Mg₂RuAg (P4/mmm, #123) by HSE12s → elastic constant C33 148.3 GPa, elastic constant C44 69.91 GPa, highest zone-centre vibration of the computed cell 313.6 cm⁻¹, Poisson's ratio (Hill average) 0.263, longitudinal speed of sound in a polycrystal 5.126 km/s, transverse speed of sound in a polycrystal 2.905 km/s
alpha-MoB by AM05 (remark: doubtful: it includes the strain energy of another functional's geometry) → energy of formation -0.6 eV/atom; vs expt.: formation enthalpy = -104 kJ/mol (at 298 K)
NaPoS₂ (I4₁/amd, #141) by MS2 (remark: doubtful: it includes the strain energy of another functional's geometry) → energy of formation -0.6 eV/atom
Co4Fe (R-3m) by HSE06 (remark: doubtful: it includes the strain energy of another functional's geometry) → energy of formation -0.1 eV/atom
Sb₂As₅P₅ (Pc, #7), 2 + 2 superlattice by HSE06 → theoretical band gap 0.0 eV
Ti2Fe4AlGa (P4/mmm), 1 + 1 superlattice by r²SCAN → density of states within about 0.4 eV of the Fermi level 0.793 states/eV per atom, spin polarisation near the Fermi level -65.23 %, largest spin moment on one atom 0.601 μB
AgCuAlGaSe₂Te₂ (P2, #3), 2 + 2 superlattice by PET-OMat-S+D3(BJ) (machine-learned potential) → bulk modulus 56 GPa
AgAu (P4/nmm, #129), 2 + 2 superlattice by SG4 → volume 17 Å³/atom
SnO (Pmn2₁, #31) by r2SCAN+rVV10 → volume 19 Å³/atom; vs expt.: SnO (P4/nmm): volume = 17.48 Å³/atom (diffraction)
Ta₄VWMn₂ (P4/mmm, #123), 1 + 1 superlattice by r²SCAN → volume 15 Å³/atom
CrWB₈ (P2/m, #10), 1 + 1 superlattice by PBEsol → energy of formation -0.2 eV/atom
Ir₂Pb₃ (P-3m1, #164) by PET-OMAD-S (machine-learned potential) → energy of formation 0.3 eV/atom
HfTiGe2O8 (I-4), 1 + 1 superlattice by MS2 (remark: doubtful) → hole mass (harmonic mean over directions) 1.532 m_e
Hf₃Nb₃Sn₂ (R32, #155), 1 + 1 superlattice by PBEsol → volume 20 Å³/atom
Sc₃TiNiPt (P4/mmm, #123), 1 + 1 superlattice by r²SCAN (remark: doubtful: the cell isn't fully relaxed) → volume 18 Å³/atom
KNaIn₂As₂ (Cm, #8), 1 + 1 superlattice by MS0 → hole mass (harmonic mean over directions) 0.670 m_e
ceria (CeO2) (Fm-3m) by PBEsol → shear modulus (Hill average) 80.23 GPa, Young's modulus (Hill average) 211.3 GPa, elastic constant C11 358.6 GPa, elastic constant C12 109.4 GPa, elastic constant C44 59.31 GPa, Poisson's ratio (Hill average) 0.317; vs expt.: shear modulus = 82.7 GPa (cubic fluorite, ceramic, ultrasonic shear sound speed and XRD density), Young's modulus = 215 GPa (polycrystal, nanoindentation), C11 = 403 GPa (Brillouin scattering), C12 = 105 GPa (Brillouin scattering), C44 = 60 GPa (Brillouin scattering), Poisson's ratio = 0.311 (cubic)
SiP, sheet, two layers, turned 180°, P over Si by HSE06+D3 → ionization energy 6.0 eV
Cs₂LuScTe₄ (R-3m, #166), 1 + 1 superlattice by HSE06 → volume 37 Å³/atom
IrCo₄ (I4/m, #87) by PBEsol (remark: doubtful) → density of states within about 0.4 eV of the Fermi level 1.566 states/eV per atom
Sb2S2Te, sheet by r2SCAN+D3(BJ) → theoretical band gap 1.2 eV
Cs2MnCdBr6 (P-6m2), 2 + 2 superlattice by r²SCAN (remark: not the ground state) → volume 34 Å³/atom
MnVFeSi (Pmm2, #25), 4 + 4 superlattice by PBEsol (remark: doubtful) → density 6.902 g/cm³, mean distance to the nearest neighbour 2.441 Å, lattice constant a 4.003 Å, lattice constant b 4.008 Å, lattice constant c 11.38 Å, mean distance from Mn to its 8 nearest neighbours 2.462 Å
NbZn₂Tl (P4/mmm, #123) by PBEsol → energy of formation 0.1 eV/atom